With DD-RSH-CAM, we obtain for HgCN₂ in No. 14 (ε_[001] = +1.2%, uniaxial) a calculated E_g of 4.05 eV. With HSE06, we obtain for Tl₃TaSe₄ in No. 217 (in the Tl₃TaS₄ lattice) a calculated E_g of 2.73 eV. With r²SCAN-L, we obtain for MoAuAl in No. 107 (in the NbAuAl lattice) a calculated E_g of 0.00 eV. Calculations on Ti₂NbMoAl₄ in No. 47 with HSE06 yield a calculated E_g of 0.00 eV. Calculations on γ-CsPbI₃ in No. 62 with r²SCAN0 yield a calculated E_g of 4.09 eV. Calculations on ScCo₄Zn in No. 216 (ε_[111] = +1.5%, uniaxial) with r²SCAN+rVV10 yield a calculated E_g of 0.00 eV. With GW (G0W0@r²SCAN), we obtain for HfTiSn₂C₄ in No. 156 a calculated E_g of 1.77 eV. With r²SCAN0, we obtain for ZnCdSSe in Cm (at 1.5 GPa) a calculated E_g of 3.15 eV. Measurements on Cd0.5Zn0.5S0.5Se0.5 (wurtzite, P63mc) find a band gap of 2.45 eV (film, 300 K, optical transmission). With HSE06, we obtain for Hf₂WAl₃ in No. 166 a calculated E_g of 0.00 eV. With HSE12s+SOC, we obtain for Zr₃Si₄C₇ in No. 160 a calculated E_g of 1.37 eV. Calculations on HfTiO₄ in No. 141 with HSE06 yield a calculated E_g of 5.24 eV. When HfTiO4 (orthorhombic, Pbcn) is measured, the optical gap is 3.42 eV (film, as deposited, indirect allowed transition, XPS Hf:Ti 0.48:0.52, optical absorption). With B3LYP, we obtain for K₃Cu₃As₂ in No. 166 a calculated E_g of 2.59 eV. Calculations on Sn₃Si₂ in No. 141 with r2SCAN yield a calculated E_g of 0.00 eV. Calculations on CsTlTiF₆ in No. 149 (in the CsTlZrF₆ lattice) with HSE06 yield a calculated E_g of 5.66 eV. Calculations on Ag₂Ga₂SeSTe₂ in No. 5 ((001)-plane biaxial strain: +1%, cell clamped out of plane) with GW (G0W0@r²SCAN) yield a calculated E_g of 1.40 eV. Calculations on BiSb₃S₄Te₂ in No. 8 with r²SCAN+D3(BJ)-ATM+SOC yield a calculated E_g of 0.35 eV. With LC-ωPBE, we obtain for RbCdSb in No. 194 (in the CsCdSb lattice) a calculated E_g of 4.69 eV. Calculations on InAl2P3 in Cc with HSE06 yield a calculated E_g of 2.32 eV. With HSE06, we obtain for LaNiIn₂Si in No. 44 (in the LaPdIn₂Si lattice) a calculated E_g of 0.00 eV. With HSE06, we obtain for Ag3SO4F in P-43m a calculated E_g of 2.64 eV. Calculations on K₃SbSe₃ in No. 160 (in the K₃SbTe₃ lattice) with HISS yield a calculated E_g of 3.15 eV. Calculations on SrCa₂F₆ in No. 162 (+1.6% equibiaxial strain in (0001)) with MN15-L yield a calculated E_g of 6.26 eV. Calculations on HgZn₄Se₂Te₃ in No. 160 with GW (G0W0@r²SCAN) yield a calculated E_g of 0.67 eV. Calculations on ScAsO₄ in No. 14 with LDA yield a calculated E_g of 2.05 eV. With GW (G0W0@r²SCAN), we obtain for In₄GaP₃Sb₂ in No. 44 a calculated E_g of 0.48 eV. With PBEsol, we obtain for TiP in Fm-3m (on the lattice of AlP) a calculated E_g of 0.00 eV. Calculations on CsIO₃ in No. 160 with HSE06 (remark: doubtful: two programs disagree under PBEsol) yield a calculated E_g of 4.56 eV. Experimentally, CsIO3 (R3m) has a band gap of 4.2 eV (powder). Calculations on monoclinic Ag₂CO₃ (+1.5% [001]/[010] shear strain) with r2SCAN yield a calculated E_g of 0.82 eV. In experiments on unstrained Ag2CO3 (monoclinic, P21/m), the band gap is 2.5 eV. With HSE06, we obtain for Rb₄HI₃ in No. 65 a calculated E_g of 4.20 eV. With HSE06, we obtain for CuHg2GaS4 in I-4 (on the lattice of CuHg2GaSe4) a calculated E_g of 0.57 eV. With r²SCAN+D4, we obtain for AgLi₄NBr₂ in No. 166 (in the NaLi₄NBr₂ lattice) a calculated E_g of 0.93 eV. With LDA, we obtain for In₄P₃Sb in No. 121 a calculated E_g of 0.19 eV.